First-principles data

compound, symmetry, system, functional, remark, result, experiment
FrSbO3, R-3, "Cl substituting for O, 1 in 18", GGA-PBEsol, -, "cell parameter a 5.515 angstrom; unit cell dimension c 27.92 angstrom; doped-site bond distance d_avg, averaged over the 2 nearest neighbours 2.877 angstrom; relative variation of the volume per atom 6.720 %", -
Al2Se3, -, "(110) film, about 7 Å thick, with Te for the outermost Se", mBEEF, -, CBM depth below vacuum 3.63 eV, -
orthorhombic RuB2, -, "(100) surface plane, 5.7 Å thick layer", HSE, -, theoretical VBM–CBM gap 0.00 eV, "bulk RuB2 (Pmmn): band gap 0 eV (a metal, no gap)"
triclinic BaAg10Zn2, P-1, "V_{Zn}^{×}, supercell of 26 atoms", r2SCAN+SOC, -, electronic density of states near the Fermi level (within about 0.4 eV) 0.316 states/eV per atom, -
monoclinic CoB2O4, C2/c, "Ga_{Co}, 12.5% Ga doping", HSE, not the ground state, theoretical gap between the highest occupied and lowest unoccupied levels 0.884 eV; net spin magnetization integrated over the cell 20 μB; maximum spin magnetic moment on a single atom 2.723 μB, -
hexagonal Zr2N2Te, P63/mmc, "(11-20) surface plane, 3.7 Å thick layer", GGA-PBEsol, -, specific surface energy 1.13 J/m2, -
monoclinic Si5C, P2/m, "As_{C}, 1-in-4 replacement", GGA-PBEsol, -, energy of substitution -1.16 eV, -
tetragonal Zr2Pt2AlBi, I-42d, "(110) surface plane, 6.7 Å thick layer", vdW-DF3-opt2, doubtful: it includes the strain energy of another functional's geometry, specific surface energy 1.78 J/m2, -